Computed values

Mn3FeAl6 (space group Amm2) by r2SCAN (remark: doubtful: it relaxed to a cell whose proportions differ from the given one's by over 8%) -> total magnetic moment per atom 1.06 Bohr magnetons per atom
trigonal CN₃TaTi₃ (space group P3m1), constrained to the TaW₃CN₃ lattice by r2SCAN -> total magnetic moment per atom 0.08 Bohr magnetons per atom
wolframite nickel tungstate, +1.5% (010) biaxial strain by HSE06 (remark: not the ground state) -> total magnetic moment per atom 0.33 Bohr magnetons per atom
tetragonal F₄Tl₂V (space group I4/mmm), +1.6% (001) biaxial strain by HSE06 -> total magnetic moment per atom 0.43 Bohr magnetons per atom
tetragonal NiPt₂W (space group I4/mmm), constrained to the TaPt₂Ni lattice by r2SCAN -> total magnetic moment per atom 0.00 Bohr magnetons per atom
trigonal F₆SrVZn (space group P312) by LDA -> total magnetic moment per atom 0.33 Bohr magnetons per atom
rhombohedral NiO₆Sn₂Zn (space group R3) by PBEsol -> total magnetic moment per atom 0.20 Bohr magnetons per atom
monoclinic Ge₃Ni₂O₈ (space group C2/m) by PBEsol+U -> total magnetic moment per atom 0.31 Bohr magnetons per atom
cubic CoPt₃ (space group Pm3̄m), +1.5% (001) biaxial strain by PBEsol -> total magnetic moment per atom 0.72 Bohr magnetons per atom; vs lab value: unstrained Co0.25Pt0.75 (Pm-3m): saturation moment per atom 0.61 μB
hexagonal GeMn₂ (space group P6₃/mmc), +4.5% shear, axes [0001] and [112̄0] by r2SCAN -> total magnetic moment per atom 2.14 Bohr magnetons per atom
tetragonal AgPd₅V₂ (space group I4/mmm) by r2SCAN (remark: not the ground state) -> total magnetic moment per atom 0.47 Bohr magnetons per atom
tetragonal Cd₂Ru (space group P4/mmm) by LDA -> total magnetic moment per atom 0.00 Bohr magnetons per atom
tetragonal CuHfSc (space group P4/nmm), constrained to the HfTiCu lattice by PBEsol (remark: doubtful: two programs disagree under PBEsol) -> total magnetic moment per atom 0.20 Bohr magnetons per atom
Sr4MnPdO6 (space group C2/m) by GAM -> total magnetic moment per atom 0.41 Bohr magnetons per atom
cubic AuNTi₃ (space group Pm3̄m), +3% (001) biaxial strain, out-of-plane dimension fixed by r2SCAN -> total magnetic moment per atom 0.22 Bohr magnetons per atom
trigonal HgMnSeTe (space group P3m1) by PBEsol (remark: not the ground state) -> total magnetic moment per atom 1.24 Bohr magnetons per atom